Simulation summary

| formula | space group | case | experiment | theory | calculated VBM–CBM gap [eV] |
|---|---|---|---|---|---|
| CuPt-ordered GaP$_{0.5}$As$_{0.5}$(11$\bar{2}$0) slab | - | 3.9 Å film | bulk GaP0.5As0.5 (alloy, F-43m): band gap 2.0 eV (300 K) | HSE06@PBE | 2.37 |
| ordered GaP$_{0.5}$Sb$_{0.5}$ | Pmc2$_{1}$ | - | - | DFT-r2SCAN | 0.52 |